DFT results

r²SCAN gives ordered Mg0.25Hg0.5Zn0.25Te (P-4m2) (fixed CdHg2ZnTe4 cell) an elastic stiffness constant C33 of 52.40 GPa, an elastic stiffness constant C44 of 21.13 GPa, a Poisson's ratio from the Hill-averaged bulk and shear moduli of 0.324, a longitudinal sound speed in the polycrystalline material of 3.120 km s⁻¹, a polycrystalline transverse sound velocity of 1.591 km s⁻¹ and a Debye temperature derived from elastic moduli of 164.5 K.
DSH predicts that C12H24N2Se2 (P-1) has a computed band-gap energy of 4.12 eV.
LDA predicts that BaIrBi2 (Cmcm) has a N(E) within ~0.2 eV of EF of 0.488 states/eV per atom.
MACE-MPA-0 (machine-learned potential) gives ordered HgMnS0.5Te1.5 (Pmmm) a formation energy of -0.07 eV/atom.
HSE06+D3(BJ) predicts that C5H5I3GaN (P2_1/c) has a computed direct gap Eg,dir of 4.019 eV and a directionally averaged hole effective mass (harmonic mean) of 3.024 mₑ.
PET-MAD-S 1.6+D3(BJ) (machine-learned potential) gives Ag3AsS4 (Pmn2_1) a V/N of 21.7 Å³ per atom. Experimentally, Ag3AsS4 (Pmn21) has a volume of 22.33 Å³/atom (diffraction).
MACE-MPA-0 (machine-learned potential) gives SrTlO3 (Pm-3m) a V/N of 15.9 Å³ per atom.
MACE-MPA-0 (machine-learned potential) gives Cu3BiS4 (P-43m) (remark: without LO-TO splitting) a highest phonon wavenumber at q = 0 (without LO–TO splitting) of 261 cm^-1.
PBEsol gives V3Cr3Ge2 (R32) a formation energy of -0.34 eV/atom.
HSE12s predicts that Ca2Ag2GaSn3 (Cm) (at 0.5 gigapascals) has a V/N of 24.0 Å³ per atom.
HISS+SOC gives GaBNAs (Cmm2) a computed band-gap energy of 1.16 eV.
PBEsol gives CaTl2Se2O8 (R-3m) (fixed SrTl2Se2O8 cell) (remark: doubtful) a directionally averaged hole effective mass (harmonic mean) of 1.874 mₑ.
PBEsol predicts that Mg4Co (Ibam) (remark: without LO-TO splitting) has a highest phonon wavenumber at q = 0 (without LO–TO splitting) of 282 cm^-1.
LDA predicts that Sr2MgTe3 (P-3m1) (17% unlike-species pairs, P-3m1 ordering) (remark: doubtful: it includes the strain energy of another functional's geometry) has a formation energy of -1.41 eV/atom.
PBEsol predicts that Ag2InGaS4 (I-42m) has a V/N of 22.5 Å³ per atom.
PBEsol predicts that Ti2Pt2InSb (I-42d) ((001) biaxial strain, ε = +1.2%) has a directionally averaged hole effective mass (harmonic mean) of 0.802 mₑ, an E_strain of 3.255 meV/atom and a mean in-plane stress (negative in compression) of 2.313 GPa.
MACE-MPA-0 (machine-learned potential) gives Sc3PSe2 (C2/c) an incompressibility of 75 GPa.
MACE-MPA-0 (machine-learned potential) gives PrPtPdIn (P63mc) a V/N of 22.0 Å³ per atom.
HSE06 gives Mo2InGaO8 (Imm2) (+1.5% shear strain between [001] and [010]) a largest local spin magnetic moment μ_spin of 1.058 μB.
SevenNet-l3i5 (machine-learned potential) gives AlTaNi2 (P4/mmm) an incompressibility of 180 GPa.
PBEsol gives Ge2ZrSnO6 (Pm) a V/N of 14.0 Å³ per atom.
r²SCAN gives Co2Ni (C2/m) a magnetic moment per atom of 1.45 μ_B/atom.
HSE06 gives CuTePSe (R3m) a computed band-gap energy of 0.27 eV.
MS-PBEl gives FeC4O4 (Ibam) (+2% axial strain in the [100] direction) a directionally averaged hole effective mass (harmonic mean) of 3.422 mₑ.